At the DFT-r2SCAN level, a (110) slab of FeIr<sub>2</sub>Rh [Pmm2] (8.7 Å slab) (remark: not the ground state; doubtful) shows an electron work function of 5.26 eV. At the DFT-PBEsol level, a (110) slab of Ta<sub>2</sub>CN [Cmc2<sub>1</sub>] (8.2 Å slab) shows an electron work function of 3.08 eV. According to DFT-PBEsol, a (11-20) slab of ZrCuGa [P-6m2] (6.2 Å slab) has an electron work function of 4.31 eV. According to DFT-r2SCAN, a (110) slab of Mg<sub>3</sub>AgCu<sub>2</sub> [P4/mmm] (4.4 Å slab) has an electron work function of 3.73 eV. According to DFT-PBEsol, a (11-20) slab of MoRu<sub>2</sub>Co [P-6m2] (5.4 Å slab) has an electron work function of 4.41 eV. According to DFT-HSE06, a neutral Ta vacancy defect (13-fold site) in a sheet of Ta<sub>2</sub>Se (54 atoms/cell) (remark: doubtful) has an electron work function of 3.83 eV. According to HISS, the (100) surface of V8Mo [I4/mmm] (8.9 Å film) has an electron work function of 3.58 eV. According to DFT-r2SCAN, the (11-20) surface of AuSn2Bi [R3m] (8.5 Å film) has an electron work function of 4.14 eV. At the r2SCAN+SOC level, a (110) slab of Sc<sub>4</sub>RhPd<sub>3</sub> [P4/mmm] (11.3 Å slab) shows an electron work function of 3.73 eV. According to DFT (LDA), a two-dimensional structure of TaSSe (remark: doubtful) has an electron work function of 5.99 eV. According to r2SCAN+SOC, a (11-20) slab of ScPdSi [P-6m2] (6.3 Å slab) (remark: doubtful: the cells may differ in a second way, such as a distortion that only some of them made, so their differences needn't come from the stated change) has an electron work function of 4.17 eV. At the optB88-vdW level, a (11-20) slab of Co<sub>2</sub>AuCuSn<sub>4</sub> [P-3m1] (10.1 Å slab) shows an electron work function of 4.68 eV. At the vdW-DF3-opt1 level, a (010) slab of Zr<sub>2</sub>Ta<sub>3</sub>Si<sub>4</sub> [P2<sub>1</sub>/c] (3.4 Å slab) shows an electron work function of 4.14 eV. At the r2SCAN+SOC level, MgLaAu₄Zn₂(10-10) [R-3m] (5.1 Å thick film) shows an electron work function of 3.76 eV. At the WC level, a (111) slab of bcc sodium (19.3 Å slab) shows an electron work function of 2.60 eV. In the lab, Na (Im-3m) shows a work function of 2.75 eV. According to DFT-PBEsol, a (001) slab of Hf<sub>8</sub>Al [I4/mmm] (6.4 Å slab) has an electron work function of 3.91 eV.